Simulation summary

With EAM (force field), we obtain for WMoCo₆ (P6̄m2) (at 5 GPa) a cell volume per atom of 12 Å^3/atom.

Calculations on TaV₃C₄ (Cmmm) with PET-OMAD-S (machine-learned potential) yield a cell volume per atom of 9 Å^3/atom.

Calculations on petříčekite (CuSe₂) with DFT (PBEsol) yield a cell volume per atom of 19 Å^3/atom. When it is measured, the volume is 20.40 Å³/atom (diffraction).

Calculations on MnS (I-4m2) with DFT (PBEsol) yield a cell volume per atom of 19 Å^3/atom. In the lab, MnS (F-43m) shows a volume of 21.95 Å³/atom (diffraction).